| Crystal | Space group | Case | Functional | Remark | Result | observed |
|---|---|---|---|---|---|---|
| MnRuBr6 | C2/m | on the lattice of CuRuBr6 | r2SCAN+rVV10 | - | mean distance to the nearest neighbour 2.490 Å; mean distance from the Mn site to its 4 nearest neighbours 2.529 Å | - |
| strontium aluminum oxide SrAl2O4 | P2_1 | -1.5% (100) biaxial strain | mBJ | - | calculated smallest direct gap 6.692 eV | unstrained SrAl2O4 (P21): optical gap 6.5 eV (onset of fundamental absorption in VUV spectra) |
| ScGe3S6H3 | R3m | - | PBEsol | - | mean electron effective mass 0.59 m_e | - |
| C16H8Br2P2O2 | P2_1/c | - | rVV10 | - | Poisson's ratio (Hill average) 0.294 | - |
| Y2CBrCl | Cm | Cm site ordering | GLLB-SC | doubtful | mean electron effective mass 0.62 m_e | - |
| ScAgSeS | R3m | at the lattice parameters of AgInSeS | HSEsol | - | calculated smallest direct gap 2.720 eV | - |
| Al2SSeTe | Cm | - | evGW0@r2SCAN | - | calculated band gap 2.72 eV | - |
| cesium uranium oxide Cs2UO4 | I4/mmm | +0.75% (001) biaxial strain | r2SCAN | - | strain normal to the (001) plane -0.585 % | - |
| Sc4IrNi2Zn | R-3m | - | MACE-MPA-0 (machine-learned potential) | - | bulk modulus 107 GPa | - |
| calcium lanthanum hafnium oxide CaLa2HfO6 | P-6m2 | - | PBEsol | - | onset of strong absorption (10 per μm) 4.588 eV; reflectance at 589 nm 14.76 %; refractive index at 589 nm 2.245; extinction coefficient at 589 nm 0.064; refractive index at 193 nm 2.483; extinction coefficient at 193 nm 1.286 | - |
| Ta3NbSn2O12 | P1 | - | HSE12s | - | calculated smallest direct gap 2.825 eV | - |
| silver bismuth selenide Ag3BiSe4 | C2/m | - | r2SCAN | - | volume 23.3 Å³/atom | - |
| C10F8 | P2_1/c | - | r2SCAN+D3(BJ) | without LO-TO splitting | highest zone-center phonon frequency 1686 cm-1 | - |
| Zn-Ni-Mn-Ga compound Zn4NiMnGa2 | P4/mmm | - | SevenNet-l3i5 (machine-learned potential) | not the ground state; without LO-TO splitting | highest zone-center phonon frequency 250 cm-1 | - |
| barium lutetium selenide Ba2Lu2Se5 | Ima2 | - | SevenNet-0 (machine-learned potential) | - | bulk modulus 38 GPa | - |
| Ba-Pt-Sn compound Ba5Pt2Sn | I4/mcm | - | SevenNet-l3i5 (machine-learned potential) | without LO-TO splitting | highest zone-center phonon frequency 99 cm-1 | - |
| tin zinc cadmium telluride Sn2ZnCdTe4 | P3m1 | +2% equibiaxial strain in (0001), other strain components zero | rev-vdW-DF2 | doubtful: the gap is so narrow that the bands may be inverted | hole mass (harmonic mean over directions) 0.310 m_e | - |
| HfSnSSe3 | - | sheet | r2SCAN | - | electron affinity 6.13 eV | - |
| LiMgCoPb | F-43m | - | LDA | doubtful | net magnetic moment 0.00 μB/atom | - |
| Ni2AgAsO6 | R3 | ferromagnetic (10-11) planes stacked antiferromagnetically | r2SCAN | - | net magnetic moment 0.20 μB/atom | - |
| BaMg2Ag4 | I4/mmm | - | PBEsol | doubtful | refractive index at 193 nm 0.859 | - |
| CsCl-type InPd | - | +3.6% (110) biaxial strain | r2SCAN | - | volume 18.1 Å³/atom | - |
| Mo-Ir compound MoIr7 | P-6m2 | at the lattice parameters of MoCo7 | vdW-DF-C09 | doubtful | density of states within about 0.2 eV of the Fermi level 0.646 states/eV per atom | - |
| strontium niobium nitride Sr3NbN3 | Cmcm | - | PBEsol | - | density 4.806 g/cm³; mean distance to the nearest neighbour 2.231 Å; lattice constant a 9.065 Å; lattice constant b 11.10 Å; lattice constant c 5.463 Å; mean distance from the Sr site to its first shell of neighbours 2.699 Å | - |
| vanadium tungsten oxide V2WO8 | P1 | - | r2SCAN | - | onset of strong absorption (10 per μm) 3.219 eV; reflectance at 589 nm 20.98 %; refractive index at 589 nm 2.691; extinction coefficient at 589 nm 0.003; refractive index at 193 nm 1.753; extinction coefficient at 193 nm 1.450 | - |
| C20H18 | C2 | +3.6% equibiaxial strain in (001), other strain components zero | r2SCAN+D3(BJ) | - | hole mass (harmonic mean over directions) 3.525 m_e; energy relative to the unstrained cell 1.266 meV/atom; mean in-plane stress, positive in tension 0.563 GPa | - |
| beryllium germanide Be2Ge | Fm-3m | - | SevenNet-0 (machine-learned potential) | - | longitudinal speed of sound in a polycrystal 5.521 km/s; transverse speed of sound in a polycrystal 2.229 km/s; elastic Debye temperature 316.0 K | - |
| Zn5CdSe2Te4 | P3m1 | at the lattice parameters of MgZn5Se2Te4 | HSE06 | - | calculated band gap 1.22 eV | - |
| La3NbO7 | Cmcm | - | PBEsol | - | hole mass (harmonic mean over directions) 2.117 m_e | - |
| Co-Pd-Ni compound Co3Pd4Ni | Pmm2 | - | HSE12s | - | density of states within about 0.2 eV of the Fermi level 0.332 states/eV per atom; spin polarisation near the Fermi level -38.23 %; largest spin moment on one atom 2.657 μB | - |
| MoNbS4 | Pmma | - | rVV10 | - | volume 19.3 Å³/atom | - |
| hafnium titanium iron antimonide HfTiFe3Sb2 | Cm | Cm site ordering | r2SCAN | - | volume 15.4 Å³/atom | - |